First-principles data

Formula; Symmetry; Case; Functional; Remark; Volume [Å³ per atom]; measured
Pb2Hf2N3F3; Pmmm; at 16 GPa; PET-OMat-S (machine-learned potential); -; 13.6; -
BaSnTi2O6; I4mm; -; MACE-MPA-0+D3(BJ) (machine-learned potential); doubtful: it relaxed to a cell whose proportions differ from the given one's by over 8%; 14.0; -
NiAg2Cu4; I4mm; at 8 GPa; DFT (PBEsol); -; 12.1; -
ordered Cd0.4Hg0.4Zn0.2S; Imm2; -; DFT (PBEsol); -; 23.8; -
hcp lithium; P6_3/mmc; -; DFT (PBEsol); -; 20.1; volume = 21.34 Å³/atom (78 K, diffraction)
RbAu3S2; C2/m; -1.5% uniaxial strain along [010]; r2SCAN meta-GGA; -; 27.8; -
Co3Sn2S2; R-3m; spins ferromagnetic; DFT (PBEsol); -; 15.0; Co3Sn2S2 (R-3m): volume = 15.54 Å³/atom (diffraction)
SrMnBi2; I-4m2; +0.75% uniaxial strain along [110]; DFT (PBEsol); -; 28.4; unstrained SrMnBi2 (I4/mmm): volume = 30.32 Å³/atom (diffraction)
Pb2Si; Imm2; +1.5% uniaxial strain along [100]; DFT (PBE); -; 35.0; -
MgSnO3; Pm-3m; -; PET-MAD-S 1.6 (machine-learned potential); -; 12.6; -
rutile niobium dioxide; P4_2/mnm; -; DFT (PBEsol); -; 11.6; NbO2 (I41/a): volume = 11.59 Å³/atom (diffraction)
ordered W0.25Mo0.75SSe; Cm; +3% uniaxial strain along [001]; PBE+D3(BJ); -; 19.0; -